Calculations on trigonal Pt₂Se₁₀Sn₂Ti (space group No. 156) (-1.2% [1-100] uniaxial strain) with rev-vdW-DF2 yield an atomic volume of 23 Å^3/atom. Calculations on rhombohedral Hf₅In₂N₃ (space group No. 166) with PBEsol yield an atomic volume of 15 Å^3/atom. With PET-OMAD-S (machine-learned potential), we obtain for monoclinic FeLaMg (space group No. 12) (under 2 GPa) an atomic volume of 22 Å^3/atom. Calculations on Hf3Co2Ru2Si5 (space group Pmm2) with BEEF-vdW yield an atomic volume of 16 Å^3/atom. With PET-MAD-S 1.6 (machine-learned potential), we obtain for Ge2Sn2S3Te (space group Cm) (remark: doubtful: it relaxed to a cell whose proportions differ from the given one's by over 8%) an atomic volume of 26 Å^3/atom. Calculations on ferroelectric LiNbO3 (space group R3c) with PBEsol yield an atomic volume of 11 Å^3/atom. When it is measured, the volume is 10.62 Å³/atom (293 K, diffraction). Calculations on orthorhombic C₅H₇Cl₂N₅ (space group No. 62) with r2SCAN+D3(BJ) yield an atomic volume of 11 Å^3/atom. When it is measured, the volume is 10.73 Å³/atom (150 K, diffraction). Calculations on orthorhombic B₄Hf₂Nb (space group No. 71) with MS0 yield an atomic volume of 11 Å^3/atom. Calculations on cubic ordered FeNi₂In₀.₇₅Ga₀.₂₅ (space group No. 221) with PBEsol yield an atomic volume of 13 Å^3/atom. Calculations on trigonal AgAuPd₂Sn₂ (space group No. 156) with HSE06 yield an atomic volume of 18 Å^3/atom. Calculations on tetragonal Ca₂GdIn₉ (space group No. 139) with r2SCAN yield an atomic volume of 25 Å^3/atom. Calculations on rhombohedral ordered Mg₀.₅Zn₀.₅S₀.₂₅Te₀.₇₅ (space group No. 160) with PBEsol yield an atomic volume of 28 Å^3/atom. Calculations on trigonal Mo₅N₃Nb (space group No. 156) with PBEsol yield an atomic volume of 12 Å^3/atom. With r2SCAN, we obtain for tetragonal CoGeLa (space group No. 129) (biaxially strained by -1.5% in the (001) plane) (remark: doubtful: it relaxed to a cell whose proportions differ from the given one's by over 8%) an atomic volume of 21 Å^3/atom. When unstrained CoGeLa (P4/nmm) is measured, the volume is 20.60 Å³/atom (diffraction). With rVV10, we obtain for monoclinic NbPt₂Se₈Sn (space group No. 10) an atomic volume of 24 Å^3/atom. Calculations on orthorhombic Co₃Nb₄Ni (space group No. 38) with PET-OMat-S (machine-learned potential) yield an atomic volume of 14 Å^3/atom. Calculations on trigonal Co₃CrSb₄ (space group No. 164) (all spins aligned parallel) with LDA yield an atomic volume of 17 Å^3/atom. Calculations on orthorhombic MoSi₄Ti₃ (space group No. 47) (biaxially strained by +3% in the (001) plane) with SOGGA yield an atomic volume of 14 Å^3/atom. Calculations on bixbyite-type Fe₂O₃ with OFR2 yield an atomic volume of 10 Å^3/atom. Experiment gives Fe2O3 (R-3c) a volume of 10.09 Å³/atom (diffraction). Calculations on cubic Li₄ScSn (space group No. 216) with PBEsol yield an atomic volume of 18 Å^3/atom. With r2SCAN, we obtain for cubic AgAlPtRh (space group No. 216) (under 10 GPa) an atomic volume of 14 Å^3/atom. Calculations on tetragonal Cr₂Ga₂Y (space group No. 139) with PBEsol yield an atomic volume of 17 Å^3/atom. With N12, we obtain for La2PtAs2 (space group P63/mmc) an atomic volume of 24 Å^3/atom. With r2SCAN, we obtain for CdAg3 (space group P63/mmc) an atomic volume of 18 Å^3/atom. With HSE06, we obtain for Pb2Hg4SSe5 (space group P3m1) an atomic volume of 32 Å^3/atom. With r2SCAN, we obtain for orthorhombic Ga₄La₃ (space group No. 71) an atomic volume of 26 Å^3/atom. Calculations on hexagonal EuI₃ (space group No. 176) with MACE-MPA-0 (machine-learned potential) (remark: doubtful: it relaxed to a cell whose proportions differ from the given one's by over 8%) yield an atomic volume of 40 Å^3/atom. With r2SCAN, we obtain for tetragonal BiGaHf₂Pt₂ (space group No. 115) an atomic volume of 21 Å^3/atom. With PET-OMat-S+D3(BJ) (machine-learned potential), we obtain for monoclinic C₁₆H₁₁BrO (space group No. 14) (under 3 GPa) an atomic volume of 9 Å^3/atom. In experiments on C16H11BrO (P21/c) at ambient pressure, the volume is 10.64 Å³/atom (153 K, diffraction). Calculations on monoclinic As₂B₅N₃ (space group No. 8) with MACE-MPA-0 (machine-learned potential) (remark: doubtful: it relaxed to a cell whose proportions differ from the given one's by over 8%) yield an atomic volume of 9 Å^3/atom. Calculations on triclinic C₁₀H₄Cl₅NO₂S (space group No. 2) (-1% [001] uniaxial strain) with rVV10 yield an atomic volume of 15 Å^3/atom. As measured, unstrained C10H4Cl5NO2S (P-1) has a volume of 15.86 Å³/atom (294 K, diffraction). With LAK, we obtain for tetragonal MgPd₅Sn (space group No. 123) an atomic volume of 18 Å^3/atom.